DFT results

Compound, Space group, Case, Theory, Theoretical smallest valence-to-conduction band gap at the same k-point [eV], observed
Cs3NbO8, I-42m, -, SCAN, 3.574, -
ordered Mg0.5Zn0.5O, P3m1, -0.5% uniaxial strain along [1-100], GLLB-SC, 3.861, "Mg0.5Zn0.5O (alloy, P63mc): band gap = 4.5 eV (film)"
cubic SrTiO3, Pm-3m, "+1.5% uniaxial strain along [001], other dimensions held", PW91, 2.152, "unstrained SrTiO3 (cubic perovskite, Pm-3m): smallest direct gap = 3.77 eV (single crystal, 300 K, spectroscopic ellipsometry)"
LaYO3, P3m1, -, B3LYP, 6.381, -